Calculated properties

* Zr2PdAl2 (P4/mbm): EAM (force field) cell volume per atom 19.4 Å³/atom
* Al1 In1 Sc1 Y1 (F4̄3m): r²SCAN E_f -0.48 eV/atom
* Co1 Ir1 Nb1 Ru1 (Pmmm): SevenNet-l3i5 (machine-learned potential) GH 65.66 GPa, aggregate Young's modulus Y (VRH) 181.8 GPa, isotropic Poisson ratio (VRH) 0.385, longitudinal sound velocity vl (polycrystalline) 5.206 km s⁻¹, S-wave velocity of the polycrystalline material 2.253 km s⁻¹, Debye temperature derived from elastic moduli 312.3 K
* F6 Hf1 Li1 Rb1 (P312): PBEsol+U cell volume per atom 17.1 Å³/atom
* O3 Ru1 Y1 (Pnma): HSE (remark: doubtful) calculated E_gap 1.34 eV [measured: band gap 0.07 eV (temperature dependence of resistivity)]
* HfSe₃ (hafnium triselenide) (P2₁/m), +0.75% [100]/[010] shear strain: rVV10 (remark: doubtful: the gap is so narrow that the bands may be crossed or inverted) calculated E_gap 0.09 eV [measured: unstrained HfSe3 (P21/m): band gap 1.02 eV]
* As2 Ba1 Cu1 Mg1 (I4̄m2): OFR2 cell volume per atom 22.3 Å³/atom
* Al6 Ru1 Zn2 (P6̄2m): r²SCAN density ρ 4.797 g/cm³, ⟨dNN⟩ 2.580 Å, a-axis lattice constant 7.166 Å, lattice parameter c 3.065 Å, mean bond length between the Zn site and its 9 nearest neighbours 2.694 Å
* Al3 B1 P3 Sb1 (Pmm2): DFT-LDA density of states within about 0.2 eV of the Fermi energy 0.122 states/eV per atom
* N1 Ti2 Zr1 (C2/m): HISS density of states within about 0.4 eV of the Fermi energy 0.339 states/eV per atom
* Ag2 Be1 Hf1 Se1 Te3 (P1): HSE calculated E_gap 1.90 eV
* SnSe₂ (tin diselenide) (Fdd2): r²SCAN highest phonon frequency at q = 0 for the cell used in the calculation 247.1 cm-1